HgZnC4N4S4 (I-4): calculated and measured properties

Highest zone-center phonon (calculated without LO-TO splitting)
- calculated, PBEsol: 2178 cm⁻¹
- calculated, r2SCAN: 2220 cm⁻¹
- expt.: 2158 cm⁻¹ (powder, FTIR absorption)

Volume
- calculated, PBEsol: 20.86 Å³/atom
- calculated, r2SCAN: 20.31 Å³/atom
- calculated, r2SCAN+SOC: 20.34 Å³/atom
- expt.: 19.51 Å³/atom (293 K, diffraction)

Lattice constant a
- calculated, r2SCAN: 11.13 Å
- expt.: 11.08 Å
- expt.: 11.091 Å (X-ray diffraction)